Calculated properties

Q: What does r2SCAN give for intermetallic V₃Cr₂GaSn₂ in I4/m, #87?
A: The largest site-resolved magnetic moment is 3.13 μB, the magnetization is 0.16 T and the magnitude of the spin polarisation of the Fermi-level density of states is 19 %.

Q: What does r²SCAN+U give for TcFeLaNaO₆ in P2₁/m, #11?
A: The largest site-resolved magnetic moment is 3.93 μB, the magnetization is 0.04 T, the magnitude of the spin polarisation of the Fermi-level density of states is 23 % and the min(E_non-FM) − E_FM is -146 meV per magnetic atom.

Task: estimate the r²SCAN+U result for the thallium ruthenium oxide TlRuO₄ in P1̄, #2.
Answer: largest site-resolved magnetic moment 1.41 μB, magnetization 0.00 T and min(E_non-FM) − E_FM -154 meV per magnetic atom

Q: What does r2SCAN give for the magnesium titanium nitride Mg₃TiN₃ in P6₃/mmc, #194 (remark: the magnetic order is undecided)?
A: The largest site-resolved magnetic moment is 0.71 μB, the magnetization is 0.14 T, the magnitude of the spin polarisation of the Fermi-level density of states is 90 % and the min(E_non-FM) − E_FM is 0.0 meV per magnetic atom.

Q: What does r²SCAN+U+rVV10 give for Mn(O₂)(OH)₂·4H₂O in C2/c, #15?
A: The largest site-resolved magnetic moment is 2.54 μB, the magnetization is 0.00 T and the min(E_non-FM) − E_FM is -53 meV per magnetic atom.

Q: What does r2SCAN give for the lanthanum molybdenum oxide La₃MoO₆ in P6₃/mcm, #193?
A: The largest site-resolved magnetic moment is 1.52 μB, the magnetization is 0.00 T and the min(E_non-FM) − E_FM is -16 meV per magnetic atom.

Q: What does r2SCAN give for the yttrium germanide Y₄Ge in P1̄, #2?
A: The largest site-resolved magnetic moment is 0.33 μB, the magnetization is 0.00 T, the magnitude of the spin polarisation of the Fermi-level density of states is 0.00 % and the min(E_non-FM) − E_FM is -7 meV per magnetic atom.

Q: What does r²SCAN+U give for the copper nickel chromium oxide CuNi₂CrO₆ in P1, #1 (remark: the magnetic order is undecided)?
A: The largest site-resolved magnetic moment is 1.68 μB, the magnetization is 0.25 T and the magnitude of the spin polarisation of the Fermi-level density of states is 24 %.

Task: estimate the HSE06 result for Li2IrTeSe5 in P-1.
Answer: largest site-resolved magnetic moment 0.11 μB and magnetization 0.00 T

Task: estimate the r2SCAN result for the iron aluminum silicide Fe₂Al₃Si in Fd3̄m, #227.
Answer: largest site-resolved magnetic moment 1.27 μB, magnetization 0.00 T, magnitude of the spin polarisation of the Fermi-level density of states 0.00 % and min(E_non-FM) − E_FM -39 meV per magnetic atom

Q: What does r²SCAN+U give for the chromium rhodium oxide CrRh₃O₆ in R3̄m, #166?
A: The largest site-resolved magnetic moment is 2.47 μB, the magnetization is 0.00 T and the min(E_non-FM) − E_FM is -9 meV per magnetic atom.

Task: estimate the r2SCAN result for the magnesium chromium carbide Mg₂Cr₅C₃ in P2₁/m, #11.
Answer: largest site-resolved magnetic moment 2.16 μB, magnetization 0.00 T and magnitude of the spin polarisation of the Fermi-level density of states 0.00 %

Q: What does r2SCAN give for SnIrNiMnV₄ in Pmmm, #47?
A: The largest site-resolved magnetic moment is 3.45 μB, the magnetization is 0.28 T and the magnitude of the spin polarisation of the Fermi-level density of states is 12 %.

Task: estimate the r²SCAN+U result for the lanthanum nickel oxide La₂NiO₅ in P2₁/c, #14 (remark: the magnetic order is undecided).
Answer: largest site-resolved magnetic moment 0.46 μB, magnetization 0.00 T, magnitude of the spin polarisation of the Fermi-level density of states 95 % and min(E_non-FM) − E_FM 2 meV per magnetic atom

In the lab, CoF2 (rutile, P42/mnm) shows an ordered moment of 2.57 μB (powder, for Co, neutron diffraction).
Q: What does r²SCAN+U give for the cobalt fluoride CoF₂ in P3̄1m, #162?
A: The largest site-resolved magnetic moment is 2.66 μB, the magnetization is 0.34 T and the min(E_non-FM) − E_FM is -17 meV per magnetic atom.

In the lab, MnSeO3 (Pnma) shows an ordered moment of 4.64 μB (perovskite, for Mn, 2.6 K, neutron powder diffraction).
Task: estimate the r²SCAN+U+rVV10 result for MnSeO₃ in Pnma, #62.
Answer: largest site-resolved magnetic moment 4.25 μB, magnetization 0.00 T and min(E_non-FM) − E_FM -15.9 meV per magnetic atom